DFT results

* copper pyrovanadate [Cmcm]: r2SCAN+U+rVV10 maximum magnetic moment on an individual atom 0.73 Bohr magnetons, saturation magnetisation μ_0M_s 0.00 T, energy gain of the FM state over the most stable alternative spin configuration -5 meV per magnetic atom; vs lab value: Cu2V2O7 (Fdd2): ordered moment = 0.84 μB (for Cu, 5 K, neutron powder diffraction)
* RuTa [P4/mmm]: DFT-r2SCAN net magnetization 0.0 μB per atom
* AlLiNaCsO3 [Cc], missing sodium atom: r2SCAN, against HSE06's band edges acceptor transition level relative to the valence band maximum 1.40 eV, energy separation between the deepest defect level and the nearest band edge 1.40 eV
* OsSrSi [P4/nmm]: r2SCAN+rVV10 net magnetization 0.0 μB per atom
* Cd2HgSeS2 [Cmc21]: DD-r2SCANH with spin-orbit coupling lowest direct band-to-band transition energy minus band gap in DD-r2SCANH 0.00 eV
* Nb9Ga4C6 [P-31m]: DFT-r2SCAN mass density 6.56 g/cm^3, energy above the lowest-energy combination of other phases 223 meV/atom, cohesive energy per atom 6.44 eV atom⁻¹, density of states at the Fermi level 0.60 per eV per atom
* PrCsF4 [R-3m]: r2SCAN+rVV10 volume 20 Å3/atom
* face-centered cubic rhodium (110) surface: DFT-r2SCAN surface energy per unit area 2.7 J/m2
* ordered BiSe0.5S1.5 [Cmc21]: vdW-DF-cx net magnetization 0.0 μB per atom
* WTiN2 [P63/mmc]: DFT-r2SCAN volume 10 Å3/atom
* PbSrSeIF [P4/nmm]: HSE06 with spin-orbit coupling ΔEg (smallest vertical gap minus band gap, HSE06 with SOC) 0.00 eV, HSE06 energy gap without minus with spin-orbit interaction 0.48 eV
* rock salt magnesium oxide: DFT-r2SCAN calculated bandgap 5.7 eV; vs lab value: band gap = 7.8 eV (direct)
* Pt2MgSr2 [Immm]: DFT-r2SCAN mass density 7.94 g/cm^3, energy above the lowest-energy combination of other phases 10 meV/atom, cohesive energy per atom 4.16 eV atom⁻¹, density of states at the Fermi level 0.44 per eV per atom
* BaLu2O4 [Pnma]: a calculation of effective masses (r2SCAN on HSE06's structure, without spin-orbit coupling) energy separation to the next band at the valence band maximum 0.06 eV
* CuV2O6 [P-1]: r2SCAN+U shear elastic modulus 30 GPa, Young's modulus of elasticity 74 GPa
* CrSc22GdTe12Se24 [Pmm2]: r2SCAN+rVV10 volume 27 Å3/atom